Calculated properties

intermetallic Ti3Mo3Au2 in R32
functional: rev-vdW-DF2
remark: doubtful: it includes the strain energy of another functional's geometry
E_form: -0.23 eV atom⁻¹

Si in Ia-3, -0.8% biaxial strain in the (001) plane
functional: GFN1-xTB (tight binding)
strain energy: 1.205 meV/atom
direction-averaged in-plane stress σ_ip (positive for tension): -1.239 GPa

gold indium antimonide Au2In2Sb in P-3m1, uniaxial ε_[11-20] = -4.5%, ε_⊥ = 0
functional: PET-OMAD-S (machine-learned potential)
frequency of the lowest Γ-point optical mode (negative values denote imaginary frequencies): 57.29 cm^-1

lanthanum lutetium niobium sulfide LaLuNb2S8 in I-4
functional: PBEsol+DMFT
largest persistent d-electron local moment in the paramagnet: 0.055 Bohr magnetons
largest instantaneous d-shell magnetic moment: 1.642 Bohr magnetons

indium gallium oxide InGaO3 in Cmc21, [100] axis strained uniaxially by +0.75%
functional: MACE-MPA-0+D3(BJ) (machine-learned potential)
remark: without LO-TO splitting
highest Γ-point phonon frequency: 665 cm^-1

intermetallic TiMoRu in P4/nmm
functional: HSE12s
calculated bandgap: 0.00 eV

intermetallic Ti3Co4Zn in R-3m
functional: BEEF-vdW
average DOS within approximately ±0.2 eV of the Fermi level: 0.505 states/eV per atom
spin polarisation near the Fermi level: 71.25 %
maximum atom-resolved spin moment: 0.797 Bohr magnetons

Ga2Al2Te5S in Cm
functional: r2SCAN+D3(BJ)
harmonic average of the effective mass of holes over crystal directions: 0.554 m0
energy of mixing ΔE_mix (reference states: GaAlS3 and GaAlTe3, both in space group Cmc21): 40.56 meV/atom

Sc2PAs in R-3m
functional: LDA
average DOS within approximately ±0.2 eV of the Fermi level: 0.145 states/eV per atom

ScCu2AlO4 in P-3m1
functional: r2SCAN+D3(BJ)-ATM
static dielectric constant: 10.7

vanadium palladium copper sulfide V2PdCuS4 in P-3m1
functional: r2SCAN+SOC
average DOS within approximately ±0.2 eV of the Fermi level: 0.398 states/eV per atom

Zr2SiAsTe2 in P-4m2, (001) plane strained biaxially by +2.25%
functional: LDA
frequency of the lowest Γ-point optical mode (negative values denote imaginary frequencies): 73.74 cm^-1

zirconium aluminum germanide ZrAl2Ge in I4/mmm
functional: r²SCAN
average DOS within approximately ±0.2 eV of the Fermi level: 0.380 states/eV per atom
mean Fermi speed: 5.394 10⁵ m/s
directionally averaged bare plasma frequency: 4.592 eV
bare in-plane plasma frequency ω_p,ab: 4.215 eV
free-carrier plasma energy in the c direction: 5.266 eV
direction-averaged resistivity scaling figure of merit (ρ_0λ): 14.23 10⁻¹⁶ Ω m²

intermetallic W3Mo3Ru2 in P-4m2
functional: PET-OMat-S (machine-learned potential)
remark: without LO-TO splitting
highest Γ-point phonon frequency: 246 cm^-1

mercury hafnium fluoride HgHfF6 in R-3
functional: HSE06
calculated minimum vertical band gap: 6.455 eV

magnesium zinc telluride MgZn5Te6 in P3m1, (10-10) plane strained biaxially by -0.8%
functional: GLLB-SC
calculated bandgap: 2.06 eV

intermetallic NbVAl2 in I4/mmm
functional: HSE06
frequency of the lowest Γ-point optical mode (negative values denote imaginary frequencies): 200.7 cm^-1

manganese silicide Mn3Si in Pm-3n
functional: GGA-PBEsol
elastic stiffness constant C44: 103.0 GPa
maximum atom-resolved spin moment: 0.531 Bohr magnetons
ν_VRH: 0.315
aggregate compressional wave velocity V_P: 7.492 km/s
transverse sound velocity v_t of the polycrystalline aggregate: 3.895 km/s
Debye characteristic temperature from elastic data: 590.7 K
measured: Mn3Si (Fm-3m): ordered moment = 0.19 μB (single crystal, for Mn, single-crystal neutron diffraction)

Si2CN4 in Aea2, [100] axis strained uniaxially by -2.4%
functional: GFN1-xTB (tight binding)
frequency of the lowest Γ-point optical mode (negative values denote imaginary frequencies): 116.1 cm^-1

intermetallic Mg4LaY in F-43m
functional: GGA-PBEsol
E_form: -0.09 eV atom⁻¹

strontium gold fluoride SrAuF5 in P-1
functional: GGA-PBEsol
Debye characteristic temperature from elastic data: 195.4 K

HgCaC4N4S4 in I-4
functional: GGA-PBEsol
E_form: -0.07 eV atom⁻¹

intermetallic CoNi7 in Fm-3m, at the lattice parameters of CoIr7
functional: PBEsol+SOC
average DOS within approximately ±0.2 eV of the Fermi level: 2.097 states/eV per atom
maximum atom-resolved spin moment: 1.985 Bohr magnetons
maximum absolute site-resolved orbital moment m_orb: 0.150 Bohr magnetons

Hf2VRu in P4/mmm
functional: GGA-PBEsol
remark: not the ground state
bulk elastic modulus: 164 GPa